First-principles data

At the PBEsol level, KAuSe (space group No. 63) shows a cell volume per atom of 29.3 Å3/atom. Experiment gives KAuSe (Cmcm) a volume of 29.27 Å³/atom (diffraction).